Calculated properties

formula, space group, measured, functional, atomic volume [Å³ per atom]
CuTe2I, "P2_1/c, No. 14", volume 30.99 Å³/atom (diffraction), r²SCAN+rVV10, 31
Bi2O3, P42/nmc, Bi2O3 (P-421c): volume 16.88 Å³/atom (diffraction), GGA-PBE, 18
Ra2BaUO6, P1, -, r2SCAN meta-GGA, 21
PbGeAs2O8, "C2/m, No. 12", -, r2SCAN meta-GGA, 13